Calculated properties

## wurtzite InP, under uniaxial strain of -0.8% in the [1-100] direction
SevenNet-l3i5 (machine-learned potential) results
V/N: 26.4 Å^3/atom
experiment: unstrained InP (F-43m): volume = 25.27 Å³/atom (diffraction)

## O2Zr (Pca21)
SevenNet-l3i5 (machine-learned potential) results
V/N: 11.8 Å^3/atom
experiment: volume = 11.28 Å³/atom (diffraction)

## N4NbTaZr2 (Pmm2), under biaxial strain of +1% in the (001) plane
GGA-PBEsol results
V/N: 11.2 Å^3/atom

## Al10CuPt4 (I4/mmm), under uniaxial strain of -1.2% in the [110] direction
GGA-PBE results
V/N: 17.2 Å^3/atom